When the YSc2InN4(100) surface [I4/mmm] (4.6 Å film) is calculated with GGA-PBEsol, the E_vac − E_VBM is 3.54 eV. We ran r2SCAN+D3(BJ) on a 2D sheet of In2TeSe [R3m] (1 layer) (remark: doubtful) and found that its E_vac − E_VBM is 5.61 eV. We ran GGA-PBEsol on the zinc monoxide(110) surface [F-43m] (6.4 Å film) and found that its E_vac − E_VBM is 6.03 eV. Measurements on ZnO (P63mc) find an ionisation energy of 8 eV (approximate). We ran PBE+rVV10L on a 2D sheet of 3R-moly disulfide [R3m] (3 layers) (remark: doubtful) and found that its E_vac − E_VBM is 5.51 eV. Experimentally, MoS2 (2H monolayer, P63/mmc) has an ionisation energy of 6.02 eV (monolayer, UPS). We ran SCAN on a 2D sheet of MoSSe [P-3m1] (3 layers) (remark: doubtful) and found that its E_vac − E_VBM is 4.76 eV. When a sheet of 1T-PtSe2 [P-3m1] (1 layer) is calculated with r2SCAN+rVV10, the E_vac − E_VBM is 5.97 eV. We ran GGA-PBE on the MgIn2TiN4(11-20) surface [P-6m2] (3.5 Å film) and found that its E_vac − E_VBM is 4.13 eV. When the Ba2LaTaO6(010) surface [C2/m] (6.1 Å film) is calculated with HSE06@PBE, the E_vac − E_VBM is 5.70 eV. We ran GGA-PBE on the In2SbAs(100) surface [P-4m2] (11.4 Å film) and found that its E_vac − E_VBM is 4.58 eV. We ran GGA-PBE on the SrAuBi(11-20) surface [P63/mmc] (4.9 Å film) and found that its E_vac − E_VBM is 3.86 eV. We ran GGA-PBE on the (0001) surface of β-Ge3N4 [P63/m] (6.2 Å film) and found that its E_vac − E_VBM is 6.19 eV. We ran HSE06@PBE on a neutral S-on-Hf antisite in a sheet of HfS2 (36-atom cell) (remark: doubtful) and found that its E_vac − E_VBM is 6.85 eV. We ran PBE0@PBE on the (100) surface of HfO2 [Pca21] (7.9 Å film) and found that its E_vac − E_VBM is 8.71 eV. When the (11-20) surface of GaAlN2 [P3m1] (4.7 Å film) is calculated with PBE+D3, the E_vac − E_VBM is 5.44 eV. When a 2D sheet of BiSbSTe2 [C2/m] (1 layer) is calculated with PBE+D3(BJ), the E_vac − E_VBM is 5.09 eV. We ran GGA-PBEsol on the GaAlO3(10-11) surface [R-3] (8.1 Å film) and found that its E_vac − E_VBM is 7.27 eV. When a (001)-oriented surface of stishovite (silicon(IV) oxide) [P42/mnm] (4.0 Å film) is calculated with r2SCAN+rVV10, the E_vac − E_VBM is 7.27 eV. Experimentally, SiO2 (amorphous) has an ionisation energy of 9.4 eV. When the β-zinc pyrovanadate(110) surface (10.1 Å film) is calculated with GGA-PBEsol, the E_vac − E_VBM is 7.57 eV. When a 2D sheet of ZrSn2S3Se3 [Cm] (1 layer) is calculated with r2SCAN+D3(BJ) (remark: doubtful), the E_vac − E_VBM is 6.23 eV. When the (110) surface of zinc-blende SiGe [F-43m] (5.9 Å film, hydrogen-capped) is calculated with GGA-PBE, the E_vac − E_VBM is 4.72 eV. We ran HSE06@PBE on the aluminum orthotantalate(001) surface [P2/c] (7.3 Å film) and found that its E_vac − E_VBM is 7.85 eV. When As substituting for S in a sheet of InGaSSe (1 in 9) is calculated with GGA-PBEsol, the E_vac − E_VBM is 5.79 eV. When the (001) surface of Mg2ZnO3 [Immm] (13.6 Å film) is calculated with HSE, the E_vac − E_VBM is 5.28 eV. We ran GGA-PBEsol on a 2D sheet of Ga3TeSeS and found that its E_vac − E_VBM is 5.70 eV.